Within BEEF-vdW, monoclinic Ba3Zn2Pb2Si2 (Cm) is found to have a ΔHf of -0.35 eV/atom. tetragonal V2MoAl (P4_2/mmc) (-1.5% uniaxial strain along [110]) was studied in rSCAN, where its computed band gap equals 0.00 eV. Within SevenNet-0 (machine-learned potential), tetragonal Ca3RuFe2O9 (P4/mmm) is found to have a volume per atom of 11.7 A^3/atom. Within PET-MAD-S 1.6 (machine-learned potential), monoclinic BaMg2Si2O7 (C2/c) (+1.5% biaxial strain in the (001) plane) is found to have a volume per atom of 13.4 A^3/atom. In experiments on unstrained BaMg2Si2O7 (C2/c), the volume is 13.19 Å³/atom (diffraction). AgInTe2 (I-42d) (-0.5% biaxial strain in the (100) plane) was studied in r²SCAN, where its computed smallest valence-to-conduction band gap at the same k-point equals 0.533 eV. Measurements on unstrained AgInTe2 (I-42d) find a smallest direct gap of 1.12 eV (300 K, absorption). Within vdW-DF-cx, tetragonal Mg2AgAlTe4 (I-42m) (-1.5% biaxial strain in the (100) plane, other dimensions held) is found to have a CBM effective mass of 0.16 m₀. Rb2PbCd2Se4 (C2/m) (at 6 GPa) was studied in mBJ, where its computed smallest valence-to-conduction band gap at the same k-point equals 2.531 eV. Within HSE06, rhombohedral Cd7STe6 (R3m) is found to have a computed band gap of 1.21 eV. triclinic NiGeO2 (P1) (at 6 GPa) was studied in PBEsol, where its a-axis lattice constant equals 4.195 Å, its unit-cell edge length b equals 4.813 Å, its cell length c equals 5.080 Å, its D_calc equals 6.716 g/cc, its mean NN distance equals 1.844 Å and its shortest O–X distance (X in the first shell) equals 1.805 Å. ZrSn2S3Se3 (R3) was studied in r2SCAN+rVV10, where its volume per atom equals 25.0 A^3/atom. rhombohedral Fe2BiNbO6 (R3) was studied in PBEsol+U+SOC, where its net magnetization equals 0.80 Bohr magnetons per atom. Within HSE06, orthorhombic BaAuZn (Cmcm) is found to have a ΔHf of -0.53 eV/atom. trigonal TiMoTaC3 (P3m1) (-1% uniaxial strain along [0001]) was studied in M11-L, where its mean density of states in a window of roughly ±0.2 eV centred on EF equals 0.423 states/eV per atom. Within r2SCAN+D3(BJ), C16H24Cl4CuN2 (C2) (remark: doubtful) is found to have a hole effective mass (harmonic mean over directions) of 7.647 m₀. Within r2SCAN+D3(BJ), monoclinic C18H16S2 (P2_1/c) (at 3 GPa) is found to have an a-axis lattice constant of 11.84 Å, a D_calc of 1.627 g/cc, a mean NN distance of 1.187 Å, a shortest H–X distance (X in the first shell) of 1.077 Å, a distance from H to its farthest first-shell neighbor of 1.096 Å and a (V − V0)/V0 of -13.87 %. trigonal Ga6P2NSb3 (P3m1) was studied in r²SCAN, where its computed band gap equals 0.00 eV. Within PBEsol+D3(BJ), orthorhombic Na2SiSe3 (Cmc2_1) (remark: doubtful: it includes the strain energy of another functional's geometry) is found to have a ΔHf of -0.76 eV/atom. tetragonal UCoGa5 (P4/mmm) (+0.5% biaxial strain in the (001) plane) was studied in WC, where its mean density of states in a window of roughly ±0.2 eV centred on EF equals 0.648 states/eV per atom. hexagonal Mg2Ga (P-62c) (at 4 GPa) was studied in OFR2, where its mean density of states in a window of roughly ±0.4 eV centred on EF equals 0.314 states/eV per atom. Within MACE-MPA-0 (machine-learned potential), Cd4CuO5 (I4/m) is found to have a bulk modulus K of 128 GPa. Within LDA, Cd4Mg4Se7Te (Pmm2) (remark: doubtful: it includes the strain energy of another functional's geometry) is found to have a ΔHf of -0.81 eV/atom. rhombohedral NaRhS2 (R3m) was studied in BEEF-vdW, where its bulk modulus K equals 69 GPa. Pt4RhCu5 (C2/m) was studied in PBEsol+DMFT, where its largest long-lived d-shell local moment in the paramagnetic state equals 0.220 μB, its largest instantaneous d-shell moment m_inst equals 1.230 μB and its mass enhancement m*/m equals 1.081. Within PBEsol, tetragonal YGe3 (I4/mmm) (on the lattice of YSi3) (remark: doubtful) is found to have a mean density of states in a window of roughly ±0.4 eV centred on EF of 0.406 states/eV per atom.